Simulation summary

C7NbTa6 in #71, (001) biaxial strain, ε = -0.5%
functional: r²SCAN
mean density of states in a window of roughly ±0.4 eV centred on E_F: 0.305 states/eV per atom
strain energy: 1.275 meV/atom
mean in-plane normal stress in the tension-positive convention: -3.655 GPa

CdBe3Te4 in P-43m
functional: GGA-PBEsol
density: 5.406 g/cm³
⟨d_NN⟩: 2.505 Å
cell parameter a: 5.844 Å
mean distance d_avg of the 4 nearest atoms from the Be site: 2.474 Å

wurtzite SiGe in P63mc
functional: GGA-PBE
isotropic shear modulus μ (Hill approximation): 55.03 GPa
VRH Young's modulus: 132.6 GPa
relative energy vs. the Pmm2 polymorph: 16.61 meV/atom

YGe2SbTe5 in P3m1, P3m1 order with 10% unlike pairs
functional: r²SCAN
remark: doubtful: it includes the strain energy of another functional's geometry
enthalpy of formation: -0.42 eV per atom

Ag7CuO4 in #166, (10-10) biaxial strain, ε = -2%
functional: CHGNet 0.3.0 (machine-learned potential)
strain energy: 0.673 meV/atom
mean in-plane normal stress in the tension-positive convention: -0.257 GPa

scheelite zirconium germanate
functional: LDA
average electron effective mass: 0.83 m_e

IrNiRu2 in #156
functional: GGA-PBE
ρλ perpendicular to the c-axis: 5.808 10⁻¹⁶ Ω m²
ρλ along the c-axis: 6.764 10⁻¹⁶ Ω m²

C8GeSi7 in #156
functional: GGA-PBEsol
static dielectric constant ε_0: 10.7

Ga2GeO7Si in #8
functional: r²SCAN
cell volume per atom: 11.0 Å³/atom

AgCu2Al in F-43m
functional: LDA
cell volume per atom: 13.1 Å³/atom

M'-YTaO4 in P2/c, -1.2% biaxial strain in the (001) plane
functional: GGA-PBEsol
cell parameter a: 5.043 Å
b-axis lattice constant: 5.357 Å
lattice constant c: 5.328 Å
density: 7.752 g/cm³
⟨d_NN⟩: 1.974 Å
shortest Y nearest-neighbour distance: 2.282 Å
expt.: YTaO4 (M' monoclinic, P2/c): density 7.55 g/cm³ (lightly doped phosphor); YTaO4 (P2/c): a = 5.108 Å (powder XRD, on the paper's own axes)

Co3Ni2Si10 in C2/m, -3% uniaxial strain along [100]
functional: r²SCAN
maximum distance from Co to its first-shell neighbors: 2.319 Å
strain averaged over the two transverse directions: 0.813 %

C5Ti3W3 in #8
functional: r²SCAN
remark: doubtful: it includes the strain energy of another functional's geometry
enthalpy of formation: -0.59 eV per atom

Si7Sn in #8, uniaxial strain ∥ [100]: +4.5%, transverse dimensions constant
functional: GFN1-xTB (tight binding)
remark: doubtful: the gap is so narrow that the bands may be crossed or inverted
calculated minimum direct energy gap: 0.196 eV

Cl2CsK in #166, (0001) biaxial strain, ε = -0.5%
functional: MS2
cell volume per atom: 36.4 Å³/atom

Nb3O8Zr in #25
functional: GGA-PBE
mean density of states in a window of roughly ±0.4 eV centred on E_F: 0.265 states/eV per atom

Ba2O6TiZr in #25, (001) biaxial strain, ε = -1%
functional: GGA-PBEsol
cell parameter a: 4.061 Å
b-axis lattice constant: 8.029 Å
lattice constant c: 4.195 Å
density: 6.188 g/cm³
⟨d_NN⟩: 2.129 Å
shortest Ti nearest-neighbour distance: 1.821 Å

Pd4GeSi3 in Pm
functional: PET-OMat-S (machine-learned potential)
cell volume per atom: 15.5 Å³/atom

AgZr2 in #139
functional: GGA-PBE
remark: without LO-TO splitting
highest phonon wavenumber at q = 0 (without LO–TO splitting): 197 cm⁻¹

rutile germania, uniaxial strain ∥ [001]: +1.5%, transverse dimensions constant
functional: GW (G0W0 from PBEsol)
calculated minimum direct energy gap: 3.301 eV
expt.: unstrained GeO2 (rutile, P42/mnm): optical gap 5.35 eV (direct-allowed transition)

CHfNTi in #160, uniaxial strain ∥ [0001]: +3%, transverse dimensions constant
functional: GGA-PBEsol
calculated band gap: 0.00 eV

HgS2Zn in #115, uniaxially strained by +1.5% along [100]
functional: GGA-PBEsol
calculated band gap: 0.43 eV

tungsten mononitride in #186
functional: GGA-PBE
cell volume per atom: 11.9 Å³/atom
expt.: WN (P-6m2): volume 10.23 Å³/atom (diffraction)

R8 germanium
functional: r²SCAN
mean density of states in a window of roughly ±0.2 eV centred on E_F: 0.068 states/eV per atom
relative energy vs. the P63/mmc polymorph: 166.0 meV/atom